Computed values

- Heusler MnCo2Si (space group Fm-3m), -0.8% biaxial strain in the (001) plane: PBEsol net moment 1.2 μB/atom; vs expt.: unstrained MnCo2Si (Fm-3m): saturation moment per atom = 1.27 μB
- Cr2ZnGa (space group I4/mmm): PBEsol (remark: doubtful) net moment 0.0 μB/atom
- Fe7Ni3 (space group C2/m), +1% uniaxial deformation along [001]: PBEsol net moment 1.8 μB/atom; vs expt.: unstrained Fe0.7Ni0.3 (alloy): saturation moment per atom = 2.272 μB (2 K, mean moment, mainly bcc with minor fcc before annealing)
- V2TiSi2C5 (space group P3m1), in the W2TiSi2C5 lattice: PBEsol net moment 0.0 μB/atom
- Nb2CrMn3Ni6 (space group C2/m), in the Nb2CrMn3Ru6 lattice: HISS net moment 1.4 μB/atom
- GdCoPbSi2 (space group Aem2): PBEsol net moment 1.4 μB/atom
- CePtIn2 (space group Cmcm): r²SCAN net moment 0.2 μB/atom
- Ir4Mn (space group C2/m), under an applied pressure of 8 GPa: LDA net moment 0.0 μB/atom
- Sr2Ni3O5 (space group Cmmm): mBEEF net moment 0.0 μB/atom
- VPd4Au3 (space group Fmmm): PBEsol net moment 0.0 μB/atom
- TiOsFeAl (space group F-43m): WC net moment 0.2 μB/atom
- TaRuCoGa (space group F-43m), (111) plane strained biaxially by -2%: r²SCAN net moment 0.3 μB/atom
- Sr2La2NiW2O12 (space group R-3m), under an applied pressure of 10 GPa: PBEsol net moment 0.1 μB/atom; vs expt.: Sr2La2NiW2O12 (R-3) at ambient pressure: saturation moment per atom = 0.1016 μB (powder, 2 K, SQUID saturation magnetization)
- Mn3Si4 (space group I4/mmm), ferromagnetic (110) planes stacked antiferromagnetically: MS-B86bl net moment 0.0 μB/atom
- Co2NiAl (space group Fm-3m): WC net moment 0.6 μB/atom
- Hf2TiRuO8 (space group C2/m): HSE06 net moment 0.2 μB/atom
- MnCoFe6Pt2Ni6 (space group Cm): r²SCAN net moment 1.8 μB/atom
- MnCo2Pt8 (space group C2/m): rMS-RPBEl net moment 0.9 μB/atom
- NiGeO3 (space group R-3), in the NiTiO3 lattice: PBEsol net moment 0.0 μB/atom
- L21 CrNi2Al: MGGAC net moment 1.2 μB/atom
- RuCoCuAl (space group P4mm): LDA net moment 0.4 μB/atom
- C2H4N2NiO4 (space group P21/c): r2SCAN+rVV10 (remark: not the ground state) net moment 0.2 μB/atom
- Mn2CrB6 (space group P6/mmm): r2SCAN+SOC net moment 0.7 μB/atom
- NaMnAs (space group P4/nmm): rev-vdW-DF2+SOC (remark: not the ground state) net moment 0.5 μB/atom